Computed values

Formula; Symmetry; System; Method; Remark; Result; lab value
MgCdBe2Te4; P3m1; -; SevenNet-l3i5+D3(BJ) (machine-learned potential); -; bulk modulus B 40 GPa; -
Zr2AuAg; Pmma; -; PET-OMAD-S (machine-learned potential); -; lowest optical-branch frequency at the BZ center (negative for an imaginary mode) 51.23 1/cm; -
Nb2Pt2S7Te; Pm; -; HSE06+D3(BJ); -; formation enthalpy -0.72 eV per atom; -
CoSnBr6; R-3; -; DFT (r2SCAN); -; cell volume per atom 27.6 Å^3/atom; -
BaVI4; P2/m; -; HSE06+D3(BJ); -; computed E_gap 3.29 eV; -
Ti2Mn2Ir2AlGe; P-4m2; -; DFT (r2SCAN); doubtful: the run may have ended in a false, metastable or unconverged electronic or spin state; "second-order elastic constant C11 73.58 GPa; second-order elastic constant C12 -160.7 GPa; second-order elastic constant C13 -73.29 GPa; second-order elastic constant C33 -3.18 GPa"; -
C12H6Se6; C2/c; at 4 GPa; HSE06+D3(BJ); doubtful: the cell isn't fully relaxed; cell volume per atom 12.1 Å^3/atom; C12H6Se6 (C2/c) at ambient pressure: volume = 16.01 Å³/atom (295 K, diffraction)
moganite (SiO2); C2/c; uniaxial strain ε = +1.5% along [100]; DFT (r2SCAN); -; cell volume per atom 12.8 Å^3/atom; unstrained SiO2 (C2/c): volume = 12.67 Å³/atom (298 K, diffraction)
MgIrRhAl; F-43m; -; PET-OMat-S (machine-learned potential); -; formation enthalpy -0.76 eV per atom; -
Sb2AsBi; I-42d; -; DFT (r2SCAN); -; cell volume per atom 27.7 Å^3/atom; -
CdSnSTe; I-4m2; -; optB86b-vdW; -; density of states within about 0.2 eV of the Fermi energy 0.210 states/eV per atom; -
LiHfIrSi; F-43m; -; hybrid DFT (HSE06); -; cell volume per atom 14.4 Å^3/atom; -